First-principles data

Experimentally, unstrained ZnO (P63mc) has a highest zone-centre phonon of 551.7 cm⁻¹ (single crystal, 10 K, inelastic neutron scattering). Within Tersoff (force field), wurtzite ZnO in #186 (-0.75% uniaxial deformation along [11-20]) (remark: without LO-TO splitting) is found to have a highest Γ-point phonon frequency of 674 cm-1.
Within PET-OMAD-S (machine-learned potential), PbAgLaSb in #129 is found to have a mean atomic volume of 26.0 Å^3/atom.